{"compound": "MoWSiN", "space_group": "Pmm2, orthorhombic", "method": "PBE", "volume [Å³ per atom]": 13}
{"compound": "L10 PdPt", "space_group": "P4/mmm, tetragonal", "method": "PET-MAD-S 1.6 (machine-learned potential)", "volume [Å³ per atom]": 15}
{"compound": "PbCdSSe", "space_group": "P3m1", "method": "LDA", "volume [Å³ per atom]": 31}
{"compound": "Ti7Hf2", "space_group": "Amm2, orthorhombic", "system": "+3% uniaxial strain along [100]", "method": "PBE", "volume [Å³ per atom]": 19}
{"compound": "AuAg4", "space_group": "Ccce", "method": "MACE-MPA-0 (machine-learned potential)", "volume [Å³ per atom]": 20}
{"compound": "HfSn3Se8", "space_group": "I-42m", "method": "PBEsol", "volume [Å³ per atom]": 25}
{"compound": "BiK3O3", "space_group": "P213, cubic", "system": "-2.25% biaxial strain in the (111) plane", "method": "PBEsol", "volume [Å³ per atom]": 20}
{"compound": "Nb5TaZrN7", "space_group": "Cm, monoclinic", "method": "PBEsol", "volume [Å³ per atom]": 11}
{"compound": "AlPd", "space_group": "R-3m, rhombohedral", "method": "r2SCAN", "volume [Å³ per atom]": 15}
{"compound": "Ti3Hf4N7", "space_group": "C2/m, monoclinic", "system": "-1% uniaxial strain along [010]", "method": "PET-OMAD-S (machine-learned potential)", "volume [Å³ per atom]": 11}
{"compound": "ZrTi3O8", "space_group": "C222", "method": "MACE-MPA-0 (machine-learned potential)", "volume [Å³ per atom]": 13}
{"compound": "NbVCO", "space_group": "R3m, rhombohedral", "method": "LDA", "volume [Å³ per atom]": 10}
{"compound": "SiCN2H5BrCl2", "space_group": "Pmm2, orthorhombic", "method": "rev-vdW-DF2", "volume [Å³ per atom]": 15}
{"compound": "InScYN3", "space_group": "P3m1, trigonal", "method": "SevenNet-l3i5 (machine-learned potential)", "volume [Å³ per atom]": 13}
{"compound": "Zr2SrBaO6", "space_group": "P4/mmm, tetragonal", "method": "PBE", "volume [Å³ per atom]": 15}
{"compound": "rock-salt BaTe", "space_group": "Fm-3m", "method": "PBEsol", "volume [Å³ per atom]": 42, "experimental value": "volume = 42.62 Å³/atom (diffraction)"}
{"compound": "GaP", "space_group": "Pa-3, cubic", "method": "PET-OMAD-S (machine-learned potential)", "volume [Å³ per atom]": 18, "experimental value": "GaP (F-43m): volume = 20.24 Å³/atom (diffraction)"}
{"compound": "TaScO4", "space_group": "I-4m2, tetragonal", "system": "+3% uniaxial strain along [100]", "method": "PBEsol", "volume [Å³ per atom]": 13}
{"compound": "inverse perovskite BaLiH3", "method": "vdW-DF-cx", "volume [Å³ per atom]": 13}
{"compound": "WMo3", "space_group": "P4/mmm", "method": "PBEsol", "volume [Å³ per atom]": 15}
{"compound": "AlNaTe2", "space_group": "I4/mcm, tetragonal", "method": "PBE", "volume [Å³ per atom]": 30}
{"compound": "InTaSe2", "space_group": "P-6m2, hexagonal", "method": "PBE", "volume [Å³ per atom]": 25}
{"compound": "BiBaHg", "space_group": "P-6m2, hexagonal", "method": "rSCAN", "volume [Å³ per atom]": 37}
{"compound": "In2Al3P2As3", "space_group": "Cm", "system": "+0.8% uniaxial strain along [001]", "method": "PBE", "volume [Å³ per atom]": 25}